Cd substituting for Cu in 2H-CuAlO2 (space group P63/mmc) (1 in 8) was studied in HSE06 hybrid DFT, where its calculated largest spacing between adjacent energy levels near the Fermi level equals 1.283 eV, its calculated energy gap between occupied and unoccupied states equals 0.409 eV, its net μ_spin per cell equals 1 μB and its highest spin moment of any atom equals 0.188 μB.
Within HSE06 hybrid DFT, a silicon-for-boron substitution (Si_B) (site 5 of 7) in B7N4P3 (space group Imm2, orthorhombic) (dopant: Si, 7.14%) (remark: doubtful: the cell isn't fully relaxed) is found to have a calculated largest spacing between adjacent energy levels near the Fermi level of 0.777 eV and a calculated energy gap between occupied and unoccupied states of 0.000 eV.
kaliochalcite (KH3Cu2S2O10) was studied in HSE06 hybrid DFT (remark: doubtful), where its calculated largest spacing between adjacent energy levels near the Fermi level equals 3.811 eV.
Within DSH, a mercury-for-indium substitution (Hg_In) in InTaO4 (space group Pnc2, orthorhombic) (1 in every 4 substituted) is found to have a calculated largest spacing between adjacent energy levels near the Fermi level of 2.745 eV, a calculated energy gap between occupied and unoccupied states of 2.599 eV, a net μ_spin per cell of 1 μB and a highest spin moment of any atom of 0.278 μB.
Within DD-r²SCANH, a beryllium-for-magnesium substitution (Be_Mg) in MgC2 (space group P4_2/mnm, tetragonal) (dopant: Be, 6.25%) (remark: doubtful: the cell's symmetry or starting geometry may have kept it from a lower structure) is found to have a calculated largest spacing between adjacent energy levels near the Fermi level of 4.726 eV and a calculated energy gap between occupied and unoccupied states of 4.726 eV.
N substituting for O (site 1 of 9) in La4LuScO9 (space group Cm) (1 in 18) was studied in HSE06 hybrid DFT, where its calculated largest spacing between adjacent energy levels near the Fermi level equals 2.501 eV, its calculated energy gap between occupied and unoccupied states equals 2.501 eV, its net μ_spin per cell equals 1 μB and its highest spin moment of any atom equals 0.788 μB.
ordered In0.25Ga0.75Se (space group Imm2, orthorhombic) was studied in HSE06+D3(BJ), where its calculated largest spacing between adjacent energy levels near the Fermi level equals 1.562 eV and its calculated energy gap between occupied and unoccupied states equals 1.562 eV.
Within DD-RSH-CAM, an antimony-for-phosphorus substitution (Sb_P) (site 4 of 4) in Al6NP4As (space group Pm, monoclinic) (1 in every 8 substituted) is found to have a calculated largest spacing between adjacent energy levels near the Fermi level of 0.474 eV and a calculated energy gap between occupied and unoccupied states of 0.474 eV.
Ir substituting for Ge (site 1 of 2) in GeS2 (space group Fdd2) (16.7% Ir) was studied in GGA-PBEsol (remark: doubtful), where its calculated largest spacing between adjacent energy levels near the Fermi level equals 0.432 eV. Experiment gives undoped GeS2 (amorphous) an optical gap of 3.07 eV (298 K, Tauc gap).
Within HSE06 hybrid DFT, Ga3Al10Zn2P6As9 (space group Cm, monoclinic) (distant dopant pair) is found to have a calculated largest spacing between adjacent energy levels near the Fermi level of 1.918 eV and a calculated energy gap between occupied and unoccupied states of 0.000 eV.
A neutral Mg-on-Cd antisite (site 2 of 5) in MgCd5HgTe7 (space group P1) (28-atom cell) was studied in evGW0@r²SCAN, where its calculated largest spacing between adjacent energy levels near the Fermi level equals 1.596 eV and its calculated energy gap between occupied and unoccupied states equals 1.596 eV.
rock-salt KH was studied in GGA-PBEsol, where its calculated largest spacing between adjacent energy levels near the Fermi level equals 3.248 eV and its calculated energy gap between occupied and unoccupied states equals 3.248 eV.
An iridium-for-strontium substitution (Ir_Sr) in tetragonal SrHfO3 (1 in every 6 substituted) was studied in HSE06 hybrid DFT, where its calculated largest spacing between adjacent energy levels near the Fermi level equals 0.670 eV, its calculated energy gap between occupied and unoccupied states equals 0.000 eV, its net μ_spin per cell equals 3 μB and its highest spin moment of any atom equals 2.390 μB. When undoped SrHfO3 (cubic perovskite, Pm-3m) is measured, the band gap is 6.1 eV.
Within DD-RSH-CAM, a boron-for-silicon substitution (B_Si) in ordered Sn0.5Ge1.5SiN4 (space group R-3m, rhombohedral) (1 in every 4 substituted) is found to have a calculated largest spacing between adjacent energy levels near the Fermi level of 1.694 eV, a calculated energy gap between occupied and unoccupied states of 0.564 eV, a net μ_spin per cell of 1 μB and a highest spin moment of any atom of 0.586 μB.
Ga substituting for Zn (site 2 of 2) in MgZn7O8 (space group I-4m2) (1 in 14) was studied in HSE06 hybrid DFT, where its calculated largest spacing between adjacent energy levels near the Fermi level equals 2.340 eV and its calculated energy gap between occupied and unoccupied states equals 0.000 eV.
Within MN15, Cd2ZnSeTe2 (space group I-4m2, tetragonal) is found to have a calculated largest spacing between adjacent energy levels near the Fermi level of 2.342 eV and a calculated energy gap between occupied and unoccupied states of 2.342 eV.
Within r2SCAN meta-GGA, a neutral chlorine vacancy (V_Cl) (site 1 of 2) in Fr2AsCl5 (space group I4mm, tetragonal) (32 atoms per supercell) is found to have a calculated largest spacing between adjacent energy levels near the Fermi level of 1.655 eV and a calculated energy gap between occupied and unoccupied states of 1.655 eV.
Within HSE06 hybrid DFT, a fluorine-for-oxygen substitution (F_O) (next to 2 Pt and 1 Ti) in TiPtO4 (space group I4_1md, tetragonal) (1 in every 24 substituted) is found to have a calculated largest spacing between adjacent energy levels near the Fermi level of 1.887 eV and a calculated energy gap between occupied and unoccupied states of 0.000 eV.
MoOBr4 (space group I4, tetragonal) was studied in sX-LDA, where its calculated largest spacing between adjacent energy levels near the Fermi level equals 0.952 eV and its calculated energy gap between occupied and unoccupied states equals 0.952 eV.
A neutral lithium vacancy (V_Li) in LiAg3Br4 (space group I-42m, tetragonal) (32 atoms per supercell) was studied in r²SCAN-L, where its calculated largest spacing between adjacent energy levels near the Fermi level equals 2.051 eV and its calculated energy gap between occupied and unoccupied states equals 0.000 eV.
Within r²SCAN50, layered hexagonal MgMoN2 is found to have a calculated largest spacing between adjacent energy levels near the Fermi level of 3.523 eV and a calculated energy gap between occupied and unoccupied states of 3.523 eV.
Within GGA-PBEsol, a neutral O vacancy (site 1 of 3) in Mg5Zn3O8 (space group F222) (32-atom cell) is found to have a calculated largest spacing between adjacent energy levels near the Fermi level of 2.152 eV and a calculated energy gap between occupied and unoccupied states of 2.152 eV.
Within HSE06 hybrid DFT, a hydrogen-for-oxygen substitution (H_O) in CaZrTeO6 (space group P312, trigonal) (1 in every 18 substituted) is found to have a calculated largest spacing between adjacent energy levels near the Fermi level of 2.466 eV, a calculated energy gap between occupied and unoccupied states of 0.964 eV, a net μ_spin per cell of 1 μB and a highest spin moment of any atom of 0.145 μB.
Ba3SrNb2O9 (space group P-3m1, trigonal) was studied in r²SCAN+D3(BJ)-ATM, where its calculated largest spacing between adjacent energy levels near the Fermi level equals 3.464 eV and its calculated energy gap between occupied and unoccupied states equals 3.464 eV.
Within HSE06 hybrid DFT, Tl2PbZrS4 (space group C2/c, monoclinic) is found to have a calculated largest spacing between adjacent energy levels near the Fermi level of 1.509 eV and a calculated energy gap between occupied and unoccupied states of 1.509 eV.
RuAl2 (space group I4/mmm, tetragonal) was studied in HSE06 hybrid DFT, where its calculated largest spacing between adjacent energy levels near the Fermi level equals 0.482 eV and its calculated energy gap between occupied and unoccupied states equals 0.482 eV. Experiment gives RuAl2 (Fddd) a band gap of 0.3 eV (polycrystal, 95% dense, Arrhenius fit of resistivity above 500 K).
Sn2F3Cl (space group P2_13, cubic) was studied in HSE06 hybrid DFT, where its calculated largest spacing between adjacent energy levels near the Fermi level equals 4.573 eV and its calculated energy gap between occupied and unoccupied states equals 4.573 eV.
Within HSE06 hybrid DFT, RbH4VO2F4 (space group C2/c, monoclinic) (remark: doubtful) is found to have a calculated largest spacing between adjacent energy levels near the Fermi level of 3.735 eV.
Within r²SCAN+D3(BJ)-ATM, CsAuS (space group Cmcm, orthorhombic) is found to have a calculated largest spacing between adjacent energy levels near the Fermi level of 2.178 eV and a calculated energy gap between occupied and unoccupied states of 2.178 eV.
A niobium-for-zirconium substitution (Nb_Zr) in MgZrF6 (space group Fm-3m, cubic) (1 in every 4 substituted) was studied in M05-2X (remark: doubtful), where its calculated largest spacing between adjacent energy levels near the Fermi level equals 6.039 eV.
Within HSE06 hybrid DFT, a cobalt-for-nickel substitution (Co_Ni) in BaNiO3 (space group P6_3mc, hexagonal) (1 in every 6 substituted) (remark: doubtful) is found to have a calculated largest spacing between adjacent energy levels near the Fermi level of 2.503 eV.
Within B1WC, an indium-for-lead substitution (In_Pb) (site 1 of 2) in Pb3SnO6 (space group R-3, rhombohedral) (dopant: In, 16.7%) is found to have a calculated largest spacing between adjacent energy levels near the Fermi level of 1.240 eV, a net μ_spin per cell of 1 μB and a highest spin moment of any atom of 0.115 μB.